Simulation summary

When Pb4GeSTe4 in I4mm is calculated with r2SCAN meta-GGA, the volume is 32.9 Å³ per atom.

We ran DFT (PBEsol) on Mg2SnSiN4 in I-42m and found that its volume is 12.1 Å³ per atom.

Experimentally, unstrained TiSi2 (Fddd) has a volume of 14.14 Å³/atom (diffraction). We ran DFT (PBEsol) on C40 titanium disilicide ((10-10) in-plane biaxial strain of -2%) and found that its volume is 13.4 Å³ per atom.

When NaAc2OsSe6 in Fm-3m is calculated with r2SCAN meta-GGA, the volume is 25.6 Å³ per atom.

In experiments on CdTe (F-43m), the volume is 34.01 Å³/atom (diffraction). We ran HSE06+D3(BJ) on cadmium(II) telluride (CdTe) in Pnma and found that its volume is 31.4 Å³ per atom.

We ran BEEF-vdW on ordered LuW0.5Mo0.5 in P4mm and found that its volume is 21.8 Å³ per atom.

When fcc argon ((111) in-plane biaxial strain of +1.6%) is calculated with DFT-LDA, the volume is 30.7 Å³ per atom.

When CdSn4Se5 in I4/m (pressurized to 1.5 GPa) is calculated with N12, the volume is 25.3 Å³ per atom.

When AuSi2 in Pbca is calculated with DFT (PBEsol), the volume is 17.1 Å³ per atom.

When La2YScO6 in P-6m2 is calculated with MS2, the volume is 19.5 Å³ per atom.

When Zr2CrMnFe2 in Cmcm is calculated with DFT (PBEsol), the volume is 13.9 Å³ per atom.

We ran DFT (PBEsol) on calcium dioxide (CaO2) in Fm-3m and found that its volume is 13.4 Å³ per atom.

When Zr2N2O in I4/mmm is calculated with SevenNet-l3i5+D3(BJ) (machine-learned potential), the volume is 18.1 Å³ per atom.

When cobalt mononitride (CoN) in F-43m is calculated with DFT (PBEsol), the volume is 9.2 Å³ per atom.

We ran EAM (force field) on Fe5PtPdNi in Imma and found that its volume is 12.2 Å³ per atom.

When Mg3ZnS3Te in Pm is calculated with DFT (PBEsol), the volume is 23.9 Å³ per atom.

When ZrMoSi in I4/mmm is calculated with r²SCAN+rVV10, the volume is 17.1 Å³ per atom.

We ran MACE-MPA-0 (machine-learned potential) on MnNiSi in P6_3/mmc and found that its volume is 11.5 Å³ per atom.

When Na2CuSbS4 in Amm2 is calculated with DFT (PBEsol) (remark: doubtful: it relaxed to a cell whose proportions differ from the given one's by over 8%), the volume is 24.8 Å³ per atom.

We ran MACE-MPA-0 (machine-learned potential) on HfNb5VN7 in I4mm and found that its volume is 10.9 Å³ per atom.

When Ti8SiC3 in R-3m ((10-10) in-plane biaxial strain of +2.4%) is calculated with PET-OMat-S (machine-learned potential), the volume is 15.3 Å³ per atom.

When Cd4SeTeS2 in Amm2 is calculated with DFT (PBEsol), the volume is 27.6 Å³ per atom.

When PdTe (P63/mmc) is measured, the volume is 21.17 Å³/atom (diffraction). We ran r²SCAN-L on palladium monotelluride (PdTe) in F-43m and found that its volume is 27.4 Å³ per atom.

When Mg2CdZnS4 in P3m1 ((0001) in-plane biaxial strain of -1.2%) is calculated with DFT (PBEsol), the volume is 21.9 Å³ per atom.

When LiYbO2 in I41/amd is calculated with DFT (PBEsol), the volume is 11.7 Å³ per atom.

When InGa5Al2P2As6 in Fmm2 ((001) in-plane biaxial strain of -4.5%) is calculated with r2SCAN meta-GGA, the volume is 21.6 Å³ per atom.

When ordered CoAl0.75Ga0.25 in P4/mmm (pressurized to 10 GPa) is calculated with HSEsol, the volume is 10.5 Å³ per atom.

We ran rev-vdW-DF2 on VS2 in P63mc and found that its volume is 16.9 Å³ per atom.

When Mg3Be3Se5Te in P3m1 is calculated with DFT (PBEsol), the volume is 22.3 Å³ per atom.

We ran DFT (PBEsol) on Ir2Ni in P-3m1 ((11-20) in-plane biaxial strain of +1.5%) and found that its volume is 13.3 Å³ per atom.

When Hf5Se4 in I4/m is calculated with HISS, the volume is 21.1 Å³ per atom.

We ran DFT (PBEsol) on KDyTe2 in R-3m and found that its volume is 34.4 Å³ per atom.